BaFe2P2 [I4/mmm] by rev-vdW-DF2 → electronic DOS in a window of about ±0.2 eV centered on the Fermi energy 0.520 states/eV per atom
In4Sr [I4/mmm] by PBEsol (remark: doubtful) → electronic DOS in a window of about ±0.2 eV centered on the Fermi energy 0.274 states/eV per atom
Bi3SbTe6 [Pm], uniaxial strain ∥ [100]: +2.4% by r2SCAN+D3(BJ) → a-axis lattice constant 7.747 Å, unit-cell edge length b 4.341 Å, length of lattice vector c 10.69 Å, mass density 7.237 g/cm3, mean nearest-neighbor separation 3.067 Å, shortest bond length from Sb to its first coordination sphere 2.971 Å
I4Zr [P-43m] by r2SCAN+D3(BJ) (remark: doubtful) → atomic volume 47.7 Å³ per atom
AlCu2InO4 [P-3m1], lattice fixed to that of Cu2GaAlO4 by PBE → minimum optical phonon frequency ω_min at the Γ point (imaginary modes negative) 26.69 cm^-1
α-Ga2O3 [R-3c], -2% biaxial strain in the (0001) plane by GFN1-xTB (tight binding) (remark: without LO-TO splitting) → highest Γ-point phonon frequency 554 cm^-1 [expt.: Ga2O3 (corundum, R-3c): highest zone-centre phonon 686.7 cm⁻¹ (film, Raman scattering)]
F2Mg [Pa-3], under 20 GPa by r²SCAN → me* 0.52 m_0
Ga10HfMn2Sr [Pmmm] by PBEsol → electronic DOS in a window of about ±0.4 eV centered on the Fermi energy 0.593 states/eV per atom
CuPt-ordered GaP0.5As0.5 [R3m] by PBEsol → minimum optical phonon frequency ω_min at the Γ point (imaginary modes negative) 65.77 cm^-1
BCGa [P-6m2] by MS2 → electronic DOS in a window of about ±0.2 eV centered on the Fermi energy 0.213 states/eV per atom, average vF 9.012 10⁵ m/s
Ba2HgMnS4 [P4/mmm], opposite spins on successive (100) layers by PBE (remark: doubtful) → energy relative to the FM-initialized state 14.44 meV per Mn atom
ordered GaSe0.75S0.25 [P3m1], +2% biaxial strain in (0001), no Poisson relaxation by PBE+D3(BJ) → me* 0.12 m_0